C4H10N2O2 (Pnma): calculated and measured properties

Volume. Measurements give 10.03 Å³/atom (293 K, diffraction). Calculations give 9.345 Å³/atom with r²SCAN+D4, 9.19 Å³/atom with r²SCAN+rVV10, 9.396 Å³/atom with rVV10, 9.397 Å³/atom with HSE06+D3, 9.631 Å³/atom with SevenNet-l3i5+D3(BJ) (machine-learned potential) and 9.274 Å³/atom with r²SCAN+D3(BJ).